First-principles data

Crystal; Symmetry; System; Functional; Remark; Result; experiment
rock-salt HfN; Fm-3m; -; r²SCAN; -; cell volume per atom 11.6 Å3/atom; volume = 11.53 Å³/atom (diffraction)
WMo2Se2Te4; P3m1; -; r2SCAN+rVV10; -; cell volume per atom 24.6 Å3/atom; -
Sn2Co; Fm-3m; +1% (001) biaxial strain; PBEsol; -; calculated electronic band gap 0.00 eV; -
ScSbSe; P4/nmm; uniaxial strain ε = +1.5% along [001]; MACE-MPA-0 (machine-learned potential); -; "energy difference ΔE with respect to the unstrained lattice 1.666 meV atom⁻¹; applied uniaxial stress (σ > 0 for tension) 1.436 GPa"; -
HfCa6O8; Fm-3m; -; PBEsol; without LO-TO splitting; maximum zone-center phonon frequency (no LO-TO splitting) 606 cm⁻¹; -
CuAl2Mo; Pmmm; -; PBEsol; -; bulk modulus 155 GPa; -
LiNCO; Cmcm; -; GW (G₀W₀@PBE); -; calculated Eg^dir 7.912 eV; -
Ga3NPSb; P3m1; P = 4 GPa; MACE-MPA-0 (machine-learned potential); -; cell volume per atom 19.0 Å3/atom; -